[HSE06] β-silver telluride [P2₁/c]: V/N = 23 Å³ per atom; vs expt.: volume 22.58 Å³/atom (295 K, diffraction)
[r2SCAN+rVV10] monoclinic NaSbP₂Se₆ [P2₁/c]: V/N = 25 Å³ per atom
[r2SCAN] Zr4TcOs3 [Im-3m]: V/N = 18 Å³ per atom
[r2SCAN+rVV10] hexagonal AgRbTe [P6₃/mmc]: V/N = 33 Å³ per atom
[optB86b-vdW] rhombohedral germanium selenide [R3m]: V/N = 23 Å³ per atom; vs expt.: GeSe (Pnma): volume 22.91 Å³/atom (diffraction)
[r2SCAN+rVV10] tetragonal K₂Cs₆O [I4/mmm]: V/N = 83 Å³ per atom
[PBEsol] tetragonal InTl₂Ca [P4/mmm]: V/N = 26 Å³ per atom
[r2SCAN] tetragonal AlNaSiS₄ [I4̄]: V/N = 23 Å³ per atom